Calculated properties

## YCrF6 (R-3), -3% biaxial strain in the (0001) plane
DFT-HSE06 results
volume: 16.1 Å³ per atom

## CaSiO3 (calcium metasilicate) (Imma)
DFT-PBEsol results
volume: 9.1 Å³ per atom
experiment: CaSiO3 (P-1): volume 13.26 Å³/atom (diffraction)

## ClHK2O (P2_1/m), +2% uniaxial deformation along [001]
MACE-MPA-0 (machine-learned potential) results
volume: 22.5 Å³ per atom

## Li2Se3Sn (Imm2)
B3LYP results
volume: 26.7 Å³ per atom
experiment: Li2Se3Sn (Cc): volume 25.08 Å³/atom (173 K, diffraction)

## K2YBiS4 (P2/m), +1.5% uniaxial strain along [100]
PET-OMAD-S (machine-learned potential) results
volume: 26.0 Å³ per atom

## Ca4CdS6Sr (C2/m)
DFT-HSE06 results
volume: 23.4 Å³ per atom

## Zn3Si (Pmmm)
DFT-PBEsol results
volume: 14.4 Å³ per atom

## bct Si (I4/mmm)
WC results
volume: 21.5 Å³ per atom
experiment: Si (Fd-3m): volume 20.02 Å³/atom (298 K, diffraction)

## As4B4InN (R3m), +2.4% isotropic strain within the (10-10) plane
DFT-PBEsol results
volume: 14.6 Å³ per atom

## GaMg3O (Pm-3m)
DFT-HSE06 results
volume: 15.3 Å³ per atom

## Ba3Mg2As4 (C2/m)
DFT-PBEsol results
volume: 28.7 Å³ per atom

## B2 iron monosilicide, +2% isotropic strain within the (110) plane
HSE12s results
volume: 10.0 Å³ per atom

## C6PbSi5 (P31m)
mBEEF results
volume: 11.3 Å³ per atom

## CuLuO2 (P6_3/mmc), -0.5% isotropic strain within the (10-10) plane
SevenNet-l3i5 (machine-learned potential) results
volume: 14.5 Å³ per atom

## Li2MgGa (Fm-3m)
vdW-DF-cx results
volume: 17.0 Å³ per atom

## KBr2 (C2/m), +4.5% biaxial strain in the (100) plane
DFT-PBEsol results
volume: 41.2 Å³ per atom